| compound | space group | system | experimental value | functional | result |
|---|---|---|---|---|---|
| monoclinic MgSe₃Si | C2/c, #15 | - | - | SevenNet-l3i5 (machine-learned potential) | lowest zone-centre optic mode frequency (negative when imaginary) 46.24 cm-1 |
| trigonal MnO₆SSr | P312, #149 | - | - | evGW0+BSE | ground-state direct-exciton binding energy 1.771 eV; real part of the complex refractive index at 589 nm with excitonic effects 2.065 |
| Y2Zr2Rh3 | R-3m | +0.5% biaxial strain in the (0001) plane | - | r²SCAN | a-axis lattice constant 4.619 Å; cell length c 24.30 Å; density 7.421 g/cm³; mean nearest-neighbor separation 2.829 Å; shortest Rh–neighbor distance in the first coordination shell 2.769 Å; distance from Rh to its farthest first-shell neighbor 3.326 Å |
| cubic NNi₈ | Fm3̄m, #225 | - | - | MACE-MPA-0 (machine-learned potential) | incompressibility 222 GPa |
| monoclinic NiO₄V | C2/m, #12 | - | - | r²SCAN | V/N 10.9 Å³ per atom |
| Ti4MoWNi2 | P4/mmm | - | - | r2SCAN+rVV10 | ΔHf -0.22 eV per atom |
| tetragonal BaO₈V₅ | P4/m, #83 | - | - | r²SCAN | density 5.776 g/cm³; mean nearest-neighbor separation 1.964 Å; a-axis lattice constant 6.243 Å; cell length c 3.836 Å; average distance from the V site to its first coordination shell 1.952 Å |
| hexagonal LiO | - | uniaxial strain ε = -0.75% along [11̄00] | - | HSE06 | strain averaged over the two transverse directions 0.152 % |
| Pb2Sn2TeSSe2 | Cm | - | - | HSE06 | theoretical smallest direct gap 1.018 eV |
| rhombohedral CoCrH₆ | R3̄, #148 | - | - | r²SCAN | V/N 6.4 Å³ per atom |
| orthorhombic AgAl₄IrSc₂ | Amm2, #38 | (010) in-plane biaxial strain of -0.5% | - | TM | DOS within ~0.2 eV of EF 0.442 states/eV per atom |
| tetragonal CuGd₂O₄ | I4/mmm, #139 | - | volume 12.85 Å³/atom (diffraction) | PBEsol | V/N 12.5 Å³ per atom |
| Magnéli phase O₁₇Ti₉ | - | (010) in-plane biaxial strain of +2% | - | BEEF-vdW | theoretical electronic band gap 0.00 eV |
| orthorhombic CoNi₂Pt₃Si₃ | Imm2, #44 | uniaxial strain ε = +1% along [001] | - | HSE06 | V/N 13.3 Å³ per atom |
| monoclinic PbSi₂SnTi₄ | P2/m, #10 | - | - | MS0 | V/N 19.0 Å³ per atom |
| cubic Cu₃InO₁₂V₄ | Im3̄, #204 | - | - | PBEsol | V/N 9.5 Å³ per atom |
| monoclinic O₆PbSr₂Zr | P2₁/c, #14 | - | - | HSE06 | median energy of optical transitions 9.266 eV |
| trigonal GaHSiSr | P3m1, #156 | (101̄0) in-plane biaxial strain of -2.4% | - | evGW0@r2SCAN | theoretical smallest direct gap 1.697 eV |
| triclinic C₄₆H₂₆Br₆N₈O₁₂ | P1̄, #2 | at a pressure of 1 GPa | - | vdW-DF-cx | theoretical smallest direct gap 1.301 eV |
| orthorhombic HgSe₃TeZn₃ | Imm2, #44 | - | - | PBEsol | ΔHf -0.47 eV per atom |
| tetragonal IrLaPSi | P4/nmm, #129 | - | - | TM | DOS within ~0.2 eV of EF 0.359 states/eV per atom |
| In2PbZnCl6 | R-3 | - | - | MACE-MPA-0 (machine-learned potential) | V/N 29.6 Å³ per atom |
| trigonal Co₂Ge₃Ni₅Si | P3m1, #156 | sheared by +1.8% between the [11̄00] and [112̄0] axes | - | PBEsol | DOS within ~0.4 eV of EF 0.662 states/eV per atom; ΔE vs. the undeformed cell 0.735 meV/atom; shearing stress (τ) 1.118 GPa |
| triclinic C₁₆H₁₀ZnN₄O₂ | P1̄, #2 | at a pressure of 3 GPa | - | r2SCAN+D3(BJ) | lowest zone-centre optic mode frequency (negative when imaginary) -47.85 cm-1 |